Simulation summary

PBEsol run on MnAlPb (space group P4/nmm), on the lattice of MnAlGe finished: net magnetic moment = 0.5 μB/atom
LDA run on Sb2STe2 (space group R3m), (0001) in-plane biaxial strain of +0.75% finished: calculated band gap = 0.4 eV
PBEsol run on Ta4NbP5 (space group P-6m2) finished: volume = 15 Å³/atom
LDA run on MoReS4, 2D form, strained +1% along both in-plane axes finished: calculated band gap = 0.0 eV
PET-MAD-S 1.6 (machine-learned potential) run on In2Ga4PAs5 (space group Pm), +1.6% biaxial strain in the (001) plane finished: energy relative to the unstrained cell = 5.281 meV/atom, mean in-plane stress, positive in tension = 2.123 GPa
r2SCAN run on hexagonal Na3Bi (space group P6_3/mmc) finished: density = 3.940 g/cm³, mean distance to the nearest neighbour = 3.192 Å, lattice constant a = 6.951 Å, lattice constant c = 5.600 Å, mean distance from the Na site to its 12 nearest neighbours = 3.481 Å; vs expt.: density = 3.7 g/cm³ (X-ray density), a = 5.448 Å (X-ray diffraction)
PBE run on MoIr (space group P-3m1) (remark: doubtful: it includes the strain energy of another functional's geometry) finished: formation energy = -0.1 eV/atom
LDA run on Sn3Ge3N8 (space group P-6) finished: mean electron effective mass = 0.16 m_e